1. Al2GaPAs2 [P3m1]: HSE06+D3(BJ) computed largest spacing between adjacent energy levels near the Fermi level 2.002 eV, computed HOMO-LUMO energy gap ΔE_HL 2.002 eV
2. MoTe2, As substituting for Te in a sheet, 4.17% As: DFT (PBE) (remark: doubtful) computed largest spacing between adjacent energy levels near the Fermi level 1.042 eV
3. Zn3SSe2 [P3m1], neutral S-on-Se antisite (site 1 of 2), 24-atom cell: PBEsol+D3(BJ)+U computed largest spacing between adjacent energy levels near the Fermi level 1.756 eV, computed HOMO-LUMO energy gap ΔE_HL 1.756 eV
4. SnCs2BrI5 [I4mm], point defect V_I⁰ (site 2 of 2), 36-atom supercell: DFT (PBEsol) computed largest spacing between adjacent energy levels near the Fermi level 1.702 eV, computed HOMO-LUMO energy gap ΔE_HL 0.000 eV; vs experimental value: SnCs2BrI5 (alloy, Fm-3m): band gap 1.38 eV (film, optical absorption edge)
5. beta-Si3N4 [P63/m]: DFT (PBE) computed largest spacing between adjacent energy levels near the Fermi level 4.243 eV, computed HOMO-LUMO energy gap ΔE_HL 4.243 eV; vs experimental value: Si3N4 (amorphous): band gap 5.0 eV (stoichiometric)
6. AlY3Sc2N6 [P2/m], point defect V_Y⁰ (site 1 of 2), 24-atom supercell: HSE06 hybrid DFT computed largest spacing between adjacent energy levels near the Fermi level 0.788 eV, computed HOMO-LUMO energy gap ΔE_HL 0.000 eV, total spin magnetic moment of the cell 3 Bohr magnetons, largest on-site spin moment 0.365 Bohr magnetons
7. ZnMgO2 [R3m], point defect V_O⁰ (next to 3 Mg and 1 Zn), 28-atom supercell: optB88-vdW computed largest spacing between adjacent energy levels near the Fermi level 2.059 eV, computed HOMO-LUMO energy gap ΔE_HL 2.059 eV; vs experimental value: Mg0.5Zn0.5O (alloy): band gap 4.5 eV (film, metastable solid solution)
8. SiGeN2O [P21]: r2SCAN meta-GGA computed largest spacing between adjacent energy levels near the Fermi level 4.440 eV, computed HOMO-LUMO energy gap ΔE_HL 4.440 eV
9. Al2GaN3 [Cm]: HSEsol computed largest spacing between adjacent energy levels near the Fermi level 4.406 eV, computed HOMO-LUMO energy gap ΔE_HL 4.406 eV; vs experimental value: Al2GaN3 (alloy, P63mc): band gap 4.87 eV (film, optical transmittance and reflectance)
10. Cd7S5Se2 [R3m]: HSE06@PBE computed largest spacing between adjacent energy levels near the Fermi level 1.355 eV, computed HOMO-LUMO energy gap ΔE_HL 1.355 eV
11. GeSi2O6 [C2]: HSE06@PBE computed largest spacing between adjacent energy levels near the Fermi level 6.691 eV, computed HOMO-LUMO energy gap ΔE_HL 6.691 eV
12. Zn2Mg2S3Se [P3m1], point defect Mg_Zn⁰ (next to 1 S and 3 Se), 32-atom supercell: HSE06@PBE computed largest spacing between adjacent energy levels near the Fermi level 3.116 eV, computed HOMO-LUMO energy gap ΔE_HL 3.116 eV
13. Al3GaB2N6 [Cm], point defect Ga_Al⁰ (site 1 of 3), 36-atom supercell: PBE0@PBE computed largest spacing between adjacent energy levels near the Fermi level 6.015 eV, computed HOMO-LUMO energy gap ΔE_HL 6.015 eV
14. LiO4Br, point defect S_Br in a sheet, on 1 of 4 sublattice sites: HSE06 hybrid DFT computed largest spacing between adjacent energy levels near the Fermi level 3.806 eV, computed HOMO-LUMO energy gap ΔE_HL 1.426 eV, total spin magnetic moment of the cell 1 Bohr magnetons, largest on-site spin moment 0.229 Bohr magnetons
15. B6N5P [R3]: GFN1-xTB (tight binding) computed largest spacing between adjacent energy levels near the Fermi level 6.184 eV, computed HOMO-LUMO energy gap ΔE_HL 6.184 eV
16. SnZn4SiO8 [I-4]: HSE06 hybrid DFT computed largest spacing between adjacent energy levels near the Fermi level 3.635 eV, computed HOMO-LUMO energy gap ΔE_HL 3.635 eV